First-principles data

| Crystal | Symmetry | System | Functional | Remark | Result | measured |
|---|---|---|---|---|---|---|
| CoF6LiMn | P321 | - | DFT (r2SCAN) | - | largest local spin magnetic moment μ_spin 3.810 μ_B | - |
| Cr2LaO6Sc | R3 | at p = 5 GPa | LDA+U | - | largest local spin magnetic moment μ_spin 2.811 μ_B | - |
| Mn3S2Se | I-4m2 | AFM stacking of FM (100) layers | DFT (PBEsol) | - | largest local spin magnetic moment μ_spin 3.898 μ_B; energy relative to the FM-initialized state -360.7 meV per Mn atom | - |
| CdNiO2 | R-3m | +2.4% biaxial strain parallel to (0001), zero out-of-plane strain | DFT (PBE) | - | largest local spin magnetic moment μ_spin 1.514 μ_B; ΔE vs. the undeformed cell 12.52 meV per atom; half-trace of the in-plane stress tensor (compression negative) 7.275 GPa | - |
| B6Ba2CuO12 | R-3 | - | DFT (PBE) | - | largest local spin magnetic moment μ_spin 0.646 μ_B | - |
| BiCs2O4V | C2 | - | DFT (PBE) | doubtful | largest local spin magnetic moment μ_spin 1.087 μ_B | - |
| C4Fe4Gd | P4_2/n | - | PBE+U | - | largest local spin magnetic moment μ_spin 6.900 μ_B | - |
| CrO3Sc | R3c | AFM stacking of FM (0001) layers | DFT (PBE) | - | largest local spin magnetic moment μ_spin 2.637 μ_B; total energy with respect to the ferromagnetically initialized calculation -11.94 meV per Cr atom | CrO3Sc (Pnma): ordered moment 2.7 μB (for Cr, 1.5 K, neutron powder diffraction) |
| K3MoF6 | Fm-3m | - | LAK | - | largest local spin magnetic moment μ_spin 2.576 μ_B | - |
| KCrOF3 | Pbam | - | PBE+U | - | largest local spin magnetic moment μ_spin 2.170 μ_B | - |
| MoOS | F-43m | - | DFT (PBEsol) | - | largest local spin magnetic moment μ_spin 1.719 μ_B | - |
| FeOCl | P2/c | -1.5% uniaxial strain along [100], other dimensions held | rVV10 | - | largest local spin magnetic moment μ_spin 3.317 μ_B; ΔE vs. the undeformed cell 1.429 meV per atom; uniaxial stress σ (positive in tension) -1.912 GPa | - |
| Co5Fe3 | Amm2 | (001) biaxial strain, ε = -2.4% | DFT (PBEsol) | - | largest local spin magnetic moment μ_spin 2.359 μ_B; half-trace of the in-plane stress tensor (compression negative) -5.525 GPa | - |
| CaFeNbO5 | Cc | - | DFT (r2SCAN) | - | largest local spin magnetic moment μ_spin 3.990 μ_B | - |
| BiClMn2 | P3m1 | at p = 3 GPa | DFT (r2SCAN) | - | largest local spin magnetic moment μ_spin 4.193 μ_B | - |
| Li8VO6 | R-3 | +0.75% biaxial strain in the (0001) plane | DFT (PBE) | - | largest local spin magnetic moment μ_spin 1.066 μ_B | - |